Li6B2H (space group P-6m2) by r2SCAN → total magnetic moment per atom 0.00 Bohr magnetons per atom
MgCuGe (space group P4/nmm) by linear response in r2SCAN → electron-phonon coupling constant λ 0.28
K2CuP (space group Cmcm) by r2SCAN+rVV10 → ρ 2.82 g cm⁻³, energy above the convex hull of competing phases -30 meV atom⁻¹, E_coh per atom 2.81 eV/atom
BaCd2TlBi (space group Cmcm), no spin by r2SCAN → ρ 8.14 g cm⁻³, E_coh per atom 2.12 eV/atom, DOS at the Fermi level 0.317 per eV per atom
InCu2Pr (space group Fm-3m) by r2SCAN → formation energy per atom -0.31 eV/atom
NaCuCO3 (space group Pnma) by r2SCAN+rVV10 → formation energy per atom -1.44 eV/atom
Os2LaB2 (space group Fddd) by anisotropic Eliashberg theory in r2SCAN → Tc (anisotropic Eliashberg, r2SCAN) 0.0 K
LuKS2 (space group R-3m) by r2SCAN → average volume per atom 24.7 Å³/atom; vs measured: volume 24.61 Å³/atom (301 K, diffraction)
AgKSe (space group P2_13), element: K by a learned potential, harmonic, on a structure that the potential relaxed and DFT didn't → lowest zone-center optical phonon frequency (MLIP, imaginary shown as negative) 42 cm^-1, MLIP highest zone-center phonon frequency without the non-analytical correction 185 cm^-1, lowest phonon frequency at cell-doubling wavevectors from a machine-learning potential (negative if imaginary) 28 cm^-1, MLIP minimum phonon frequency ω_min (negative if imaginary, otherwise 0) 0 cm^-1, maximum phonon frequency (machine-learning potential) 199 cm^-1, average phonon frequency from a machine-learning interatomic potential 108 cm^-1
pyrite-type RuS2 by r2SCAN → total magnetic moment per atom 0.00 Bohr magnetons per atom
AgTe (space group P2_1/c) by r2SCAN+rVV10 → ρ 7.47 g cm⁻³, energy above the convex hull of competing phases 42 meV atom⁻¹, E_coh per atom 2.86 eV/atom; vs measured: AgTe (empressite, Pnma): density 7.51 g/cm³ (natural massive mineral)
Ga2K2As2O7 (space group R-3m) by r2SCAN → formation energy per atom -1.82 eV/atom
Hg3CrO6 (space group R3m), no spin by r2SCAN+rVV10 → formation energy per atom -0.98 eV/atom
antiperovskite CdNi3C by r2SCAN → total magnetic moment per atom 0.00 Bohr magnetons per atom
AgNaBr2 (space group P4/mmm) by r2SCAN+rVV10 → average volume per atom 24.4 Å³/atom
BeNH (space group Pmn2_1) by HSE06 → theoretical Eg 5.25 eV